At the DFT (r2SCAN) level, Lu5YCu4 intermetallic (P4/mmm) (remark: the magnetic order is undecided) shows a largest atomic moment of 0.22 μB, a magnetisation of 0.00 T, a size of the spin polarisation at Fermi level of 0.0 % and a lead of parallel spins over the best other order of -1 meV per magnetic atom.
At the DFT (r2SCAN) level, VMo3C4 (vanadium molybdenum carbide) (R3m) shows a largest atomic moment of 0.50 μB, a magnetisation of 0.08 T, a size of the spin polarisation at Fermi level of 52 % and a lead of parallel spins over the best other order of 1 meV per magnetic atom.
At the DFT (r2SCAN) level, BaSmMn2O6 (barium samarium manganese oxide) (Imm2) (remark: 4f moments left out) shows a largest atomic moment of 3.01 μB, a magnetisation of 0.70 T and a size of the spin polarisation at Fermi level of 100 %.
At the DFT (r2SCAN) level, Mn2Fe3B4 (manganese iron boride) (Immm) shows a largest atomic moment of 2.67 μB, a magnetisation of 1.76 T, a size of the spin polarisation at Fermi level of 7 % and a lead of parallel spins over the best other order of 41 meV per magnetic atom.
At the DFT (r2SCAN) level, CaMn2P2 (calcium manganese phosphide) (P-3m1) shows a largest atomic moment of 3.84 μB, a magnetisation of 0.00 T and a lead of parallel spins over the best other order of -405 meV per magnetic atom. When it is measured, the ordered moment is 4.2 μB (single crystal, for Mn, 6 K, single-crystal neutron diffraction).
According to r2SCAN+rVV10, Y3Mg3RuCl (yttrium magnesium ruthenium chloride) (P4/nmm) (remark: the magnetic order is undecided) has a largest atomic moment of 0.36 μB, a magnetisation of 0.00 T, a size of the spin polarisation at Fermi level of 0.0 % and a lead of parallel spins over the best other order of -1 meV per magnetic atom.
According to DFT (r2SCAN), ScZr3Fe8 intermetallic (R3m) has a largest atomic moment of 2.52 μB, a magnetisation of 0.92 T, a size of the spin polarisation at Fermi level of 1 % and a lead of parallel spins over the best other order of 88 meV per magnetic atom.
According to DFT (r2SCAN), Hf3Mo3Ge2As (P-6) (remark: the magnetic order is undecided) has a largest atomic moment of 0.26 μB, a magnetisation of 0.08 T, a size of the spin polarisation at Fermi level of 34 % and a lead of parallel spins over the best other order of 2.9 meV per magnetic atom.
According to DFT (r2SCAN), Zr3Al2 (P42/mnm) (remark: the magnetic order is undecided) has a largest atomic moment of 0.09 μB, a magnetisation of 0.03 T, a size of the spin polarisation at Fermi level of 6 % and a lead of parallel spins over the best other order of 1 meV per magnetic atom.
At the HSE06+D3 level, Mn3SeS2 (Imm2) shows a largest atomic moment of 4.25 μB, a magnetisation of 0.00 T and a lead of parallel spins over the best other order of -135 meV per magnetic atom.
At the DFT (r2SCAN) level, Ni4Be3Ge (P4/mmm) shows a largest atomic moment of 0.09 μB, a magnetisation of 0.03 T and a size of the spin polarisation at Fermi level of 4 %.
According to DFT (r2SCAN), ZrCuSiAs-type CaFeAsH has a largest atomic moment of 2.84 μB, a magnetisation of 0.00 T and a lead of parallel spins over the best other order of -265 meV per magnetic atom.
At the DFT (r2SCAN) level, HfZrCu intermetallic (Fmmm) (remark: the magnetic order is undecided) shows a largest atomic moment of 0.07 μB, a magnetisation of 0.03 T, a size of the spin polarisation at Fermi level of 3 % and a lead of parallel spins over the best other order of 1.5 meV per magnetic atom.
At the DFT (r2SCAN) level, cubic perovskite KOsO3 shows a largest atomic moment of 0.98 μB and a magnetisation of 0.00 T.
According to r2SCAN+D4, LiZrCl3 (lithium zirconium chloride) (P-6) has a largest atomic moment of 0.51 μB, a magnetisation of 0.00 T and a lead of parallel spins over the best other order of -7 meV per magnetic atom.
At the DFT (r2SCAN) level, Y2TiAl3 intermetallic (R-3m) shows a largest atomic moment of 0.69 μB, a magnetisation of 0.00 T, a size of the spin polarisation at Fermi level of 0.0 % and a lead of parallel spins over the best other order of -22 meV per magnetic atom.
At the DFT (r2SCAN) level, NbRuPt4Si (niobium ruthenium platinum silicide) (P4/mmm) shows a largest atomic moment of 0.40 μB, a magnetisation of 0.06 T, a size of the spin polarisation at Fermi level of 54 % and a lead of parallel spins over the best other order of 5 meV per magnetic atom.
At the r2SCAN+U level, Mn2O3 (manganese oxide) (C2/c) shows a largest atomic moment of 3.29 μB, a magnetisation of 0.00 T and a lead of parallel spins over the best other order of -15 meV per magnetic atom. Experiment gives Mn2O3 (Pbca) an ordered moment of 4.2 μB (for Mn, 2 K, neutron powder diffraction).
According to r2SCANh, BaMnZnP2 (barium manganese zinc phosphide) (I-4m2) has a largest atomic moment of 3.99 μB and a magnetisation of 0.00 T.
According to DFT (r2SCAN), Lu2S (lutetium sulfide) (P-3m1) (remark: the magnetic order is undecided) has a largest atomic moment of 0.09 μB, a magnetisation of 0.11 T, a size of the spin polarisation at Fermi level of 26 % and a lead of parallel spins over the best other order of 2.1 meV per magnetic atom.
At the r2SCAN+rVV10 level, NiSO4 (Cmcm) shows a largest atomic moment of 1.68 μB, a magnetisation of 0.00 T and a lead of parallel spins over the best other order of -17.2 meV per magnetic atom. In experiments on NiSO4 (Cmcm), the ordered moment is 2.1 μB (orthorhombic, for Ni, 4.2 K).
At the DFT (r2SCAN) level, YHfSb (yttrium hafnium antimonide) (I4/mmm) (remark: the magnetic order is undecided) shows a largest atomic moment of 0.06 μB, a magnetisation of 0.04 T, a size of the spin polarisation at Fermi level of 23 % and a lead of parallel spins over the best other order of 1 meV per magnetic atom.
At the r2SCAN+rVV10 level, Be3TiN3 (beryllium titanium nitride) (P-6m2) (remark: the magnetic order is undecided) shows a largest atomic moment of 0.55 μB, a magnetisation of 0.21 T, a size of the spin polarisation at Fermi level of 58 % and a lead of parallel spins over the best other order of 1 meV per magnetic atom.
At the DFT (PBEsol) level, ZrNbZn4 (F-43m) shows a largest atomic moment of 0.26 μB, a magnetisation of 0.07 T, a size of the spin polarisation at Fermi level of 55 % and a lead of parallel spins over the best other order of 8 meV per magnetic atom.